compound & space group & system & theory & remark & conduction band minimum below the vacuum level [eV] & expt. \\
\hline
Mg$_{2}$Si (100) & P4/nmm, no. 129 & 4.1 Å thin film & sX-LDA & doubtful & 3.21 & - \\
I$_{4}$TiZr & - & freestanding sheet & DFT (r2SCAN) & - & 3.98 & - \\
OZn (001) & Pbca, no. 61 & 8.4 Å thin film & HSEsol & - & 4.19 & OZn (P63mc): electron affinity = 4.5 eV \\
CsP$_{2}$RbZn$_{2}$ (11$\bar{2}$0) & P$\bar{3}$m1, no. 164 & 6.1 Å thin film & hybrid DFT (HSE06) & - & 2.11 & - \\
In2PSb & Ima2 & (100) surface, 10.9 Å film & DFT (PBEsol) & - & 4.18 & - \\
PuI3 & Cmcm & sheet, 1 layer & HSE06+D3(BJ) & doubtful & 4.44 & - \\
ZnTe & F-43m & (110) surface, 4.3 Å film & DFT-LDA & - & 3.04 & ZnTe (F-43m): electron affinity = 3.53 eV \\
CuHgInTe$_{3}$ (010) & Cm, no. 8 & 4.4 Å thin film & DFT (r2SCAN) & - & 3.58 & - \\
Cs$_{2}$MoO$_{2}$S$_{2}$ (001) & C2/c, no. 15 & 4.4 Å thin film & DFT-LDA & - & 2.84 & - \\
Se$_{10}$SnZr$_{4}$ & C2/m, no. 12 & freestanding sheet, N = 2 layers & optB88-vdW & - & 5.65 & - \\
In$_{2}$O$_{5}$Zn$_{2}$ (11$\bar{2}$0) & R3m, no. 160 & 3.4 Å thin film & N12 & - & 4.38 & - \\
CsVCl6 & F-43m & (110) surface, 14.2 Å film & DFT (PBEsol) & - & 6.20 & - \\
CaGeO3 perovskite & Pnma & (001) surface, 7.9 Å film & DFT (r2SCAN) & - & 4.28 & - \\
Te$_{2}$W & - & freestanding sheet & DFT (PBEsol) & - & 3.54 & - \\
F$_{3}$GeK & - & (100)-oriented slab, thickness ≈ 14 Å, indices referred to the ordered cell & hybrid DFT (HSE06) & - & 1.35 & - \\
Cd$_{2}$Hg$_{2}$Te$_{5}$Zn (100) & I$\bar{4}$m2, no. 119 & 9.1 Å thin film & DFT (PBEsol) & - & 4.11 & - \\
PbFCl-type CeClO (100) & - & 4.0 Å thin film & DFT (r2SCAN) & - & 2.98 & - \\
Al$_{2}$As$_{5}$GaIn$_{2}$ (010) & Imm2, no. 44 & 6.2 Å thin film & HISS+SOC & - & 4.67 & - \\
BiNO$_{4}$ & Aem2, no. 39 & freestanding sheet, number of layers: 1 & HISS+SOC & - & 5.62 & - \\
SiAsS & P-1 & sheet, 1 layer & DFT-LDA & - & 4.14 & - \\
Mg2Ga2S2Se3 & P-3m1 & sheet, 1 layer & r2SCAN+D3(BJ) & - & 3.70 & - \\
Hg2ZnTe3 & Cc & (010) surface, 13.5 Å film & hybrid DFT (HSE06) & - & 4.10 & - \\
NiAs-type MgTe (11$\bar{2}$0) & P6$_{3}$/mmc, no. 194 & 12.5 Å thin film & HSE12s & - & 3.94 & - \\
AgAlCdTe$_{3}$ (010) & Cm, no. 8 & 6.6 Å thin film & DFT (PBEsol) & - & 4.36 & - \\
Ga$_{5}$InSe$_{5}$Te & - & neutral indium antisite on the gallium site (site 1 of 5) in a sheet, supercell of 36 atoms & DFT-LDA & - & 4.28 & - \\
Cs3Rb2AuBi2 & R-3m & (10-10) surface, 5.5 Å film & HISS & - & 1.73 & - \\
GeHfO$_{8}$Ti$_{2}$ (010) & Immm, no. 71 & 9.7 Å thin film & BEEF-vdW & - & 6.02 & - \\
Ba2AuSb & Fm-3m & (110) surface, 14.3 Å film & hybrid DFT (HSE06) & - & 2.43 & - \\
AlNbO$_{4}$ (110) & C2/c, no. 15 & 8.6 Å thin film & DFT-LDA & - & 4.30 & - \\
Bi$_{2}$BrClO$_{2}$ & - & freestanding sheet, biaxial strain ε$_{∥}$ = -2% & DFT (PBEsol) & doubtful & 4.49 & - \\
BeS$_{2}$Zn (11$\bar{2}$0) & Cm, no. 8 & 3.6 Å thin film & DFT (r2SCAN) & - & 2.49 & - \\
MgCd3STe3 & P3m1 & (11-20) surface, 6.7 Å film & N12-SX & - & 3.03 & - \\